Calculated properties

PET-OMAD-S (machine-learned potential) run on silver sulfide Ag2S [P2_12_12_1, no. 19] finished: average volume per atom = 17.4 Å^3/atom; vs measured: Ag2S (P21/c): volume 18.95 Å³/atom (diffraction)
r2SCAN+rVV10 run on intermetallic ScAl2 [P6_3/mmc, no. 194] finished: average volume per atom = 17.9 Å^3/atom
DFT (PBEsol) run on intermetallic TiFe2Al5 [I4/mmm, no. 139] (remark: doubtful: it relaxed to a cell whose proportions differ from the given one's by over 8%) finished: average volume per atom = 13.7 Å^3/atom
r2SCAN meta-GGA run on Cd4HgS3Se2 [Imm2] finished: average volume per atom = 26.9 Å^3/atom
HSE06 hybrid DFT run on In2AlNP2 [Imm2, no. 44] finished: average volume per atom = 19.7 Å^3/atom
r2SCAN meta-GGA run on scandium selenide Sc8Se [P-62m, no. 189] finished: average volume per atom = 23.4 Å^3/atom
DFT (PBEsol) run on intermetallic RuCo2 [Immm, no. 71] finished: average volume per atom = 11.1 Å^3/atom
PET-OMAD-S (machine-learned potential) run on Nb2S5 [C2/c] finished: average volume per atom = 20.4 Å^3/atom